Simulation summary

With r²SCAN, we obtain for Li2VTeO6 (space group Pnn2, #34) an absolute value of the spin moment μ_S at the V site (SOC included) of 0.77 Bohr magnetons.
With r²SCAN, we obtain for K3Mo2O7Br (space group P63/mmc, #194) a convex hull distance ΔE_hull of 12 meV atom⁻¹, a crystal binding energy relative to isolated atoms of 4.89 eV atom⁻¹ and a D_calc of 3.42 g/cm3.
With r2SCAN+rVV10, we obtain for HfZr2S6 (space group C2/m, #12) a m_e*[010] of 0.48 m_e, an electron m* at 23° relative to [101] of 0.63 m_e and an electron m* at 2° relative to [10−1] of 2.2 m_e.
Calculations on Ba2CaReO6 (space group Fm-3m) with r²SCAN yield a D(E_F) of 0.35 per eV per atom.
Calculations on skutterudite LaOs4Sb12 with r²SCAN (remark: metallic, and in good metals electrons carry most of the heat) yield a B/G ratio of 1.77, a longitudinal speed of sound of 4.50 km s⁻¹, a shear-wave speed c_s of 2.55 km s⁻¹, an average acoustic velocity of 2.84 km s⁻¹, a Θ_D of 292 K and a lower limit of lattice thermal conductivity of 0.64 W/(m K). When it is measured, the Debye temperature is 270 K (single crystal, calorimetric, relaxation calorimetry).
With r²SCAN, we obtain for CrMn4Co10Si5 (space group R-3m, #166) a Bader partial charge averaged over Cr sites of 0.80 e, a Bader partial charge averaged over Mn sites of 0.62 e, a Bader partial charge averaged over Co sites of -0.39 e and a Bader partial charge averaged over Si sites of 0.12 e.
Calculations on LaPtZnAl2 (space group P4/nmm) with r²SCAN yield a bulk modulus of 97 GPa.
Calculations on TiIr6Al5 (space group Immm) with r²SCAN yield a bulk modulus of 249 GPa.